First-principles data

C3H7PO2 (#2), external pressure of 4 GPa / HSE06+D3 / V/N: 8.3 Å^3/atom
Au2BiCs4P (#38) / optB88-vdW / V/N: 39.1 Å^3/atom
Hf6InPbZn4 (#139), (001)-plane biaxial strain: +2% / DFT (PBEsol) / V/N: 19.0 Å^3/atom
La2MgO5Sr (#71) / r2SCAN meta-GGA / V/N: 15.1 Å^3/atom
Mn3Ni2Pt2Ru3 (#99) / PET-OMat-S (machine-learned potential) (remark: not the ground state) / V/N: 13.6 Å^3/atom
C4H5N3Se5 (#2) / r²SCAN+D3(BJ) / V/N: 15.9 Å^3/atom
CGaV2 (#194) / DFT (PBEsol) / V/N: 11.6 Å^3/atom
alpha-KrF2 (I4/mmm), at 1 GPa / vdW-DF2 / V/N: 18.2 Å^3/atom
CsKSb2Zn2 (#164) / HSE06 hybrid DFT / V/N: 34.4 Å^3/atom
In5N2P2Sb (#160), external pressure of 3 GPa / r2SCAN meta-GGA / V/N: 22.1 Å^3/atom
Ba3O6W (#225), external pressure of 10 GPa / MACE-MPA-0 (machine-learned potential) / V/N: 16.6 Å^3/atom
AlGaS3 (#36), (010)-plane biaxial strain: -2.25% / PET-OMAD-S+D3(BJ) (machine-learned potential) / V/N: 17.9 Å^3/atom
Mo2Ta2W3 (#166), (0001)-plane biaxial strain: +1% / DFT (PBEsol) / V/N: 16.2 Å^3/atom
CaGa6Pt (#123) / r2SCAN meta-GGA / V/N: 18.8 Å^3/atom
SC16 AsGa (#205) / N12 / V/N: 20.7 Å^3/atom [expt.: AsGa (F-43m): volume 22.59 Å³/atom (diffraction)]
C3Ge4Si5 (#6), external pressure of 12 GPa / GAM / V/N: 14.7 Å^3/atom